- monoclinic ordered Ga<sub>1.5</sub>Al<sub>0.5</sub>O<sub>3</sub> (Cm), +3% biaxial strain in the (001) plane: HSE06@PBE calculated VBM–CBM gap 3.71 eV [measured: Ga1.5Al0.5O3 (alloy, monoclinic beta, C2/m): band gap = 5.15 eV (film, XPS energy loss onset)]
- tetragonal LaYLu<sub>2</sub>O<sub>6</sub> (P4/mmm): r2SCAN wavenumber of the lowest-lying optical phonon at the Brillouin zone centre (negative if imaginary) -247.0 cm^-1
- rhombohedral calcium titanate (R3m): PET-OMat-S (machine-learned potential) average volume per atom 12.0 Å^3/atom [measured: CaTiO3 (Pnma): volume = 11.17 Å³/atom (diffraction)]
- tetragonal Ba<sub>2</sub>RuTaO<sub>6</sub> (P4/mmm): PBE net spin moment 0.12 Bohr magnetons per atom
- CaAgO2 (Cmme): SevenNet-0 (machine-learned potential) average volume per atom 13.8 Å^3/atom
- monoclinic Ba<sub>2</sub>SrTi<sub>3</sub>O<sub>9</sub> (Pm), +2.4% biaxial strain in the (001) plane, other dimensions held: WC calculated VBM–CBM gap 1.96 eV
- hexagonal-diamond germanium, +4.5% shear strain between [1-100] and [0001]: PET-OMAD-S (machine-learned potential) E<sub>strained</sub> − E<sub>unstrained</sub> 5.128 meV atom⁻¹, shear stress 1.564 GPa
- orthorhombic VRu<sub>2</sub>TaO<sub>8</sub> (Cmm2): PBEsol formation enthalpy -1.98 eV/atom
- Y2Sc2GaN5 (R3m): SevenNet-l3i5 (machine-learned potential) average volume per atom 12.5 Å^3/atom
- monoclinic SrCo<sub>4</sub>O<sub>7</sub> (C2/c): PBE+U largest atomic spin magnetic moment 2.880 μ_B
- rhombohedral NaLiNb<sub>2</sub>O<sub>6</sub> (R3), at 4.5 GPa: PBEsol (remark: without LO-TO splitting) highest optical phonon frequency at Γ 911 cm^-1
- monoclinic Y<sub>4</sub>AlGaN<sub>6</sub> (Cm): PBE formation enthalpy -1.22 eV/atom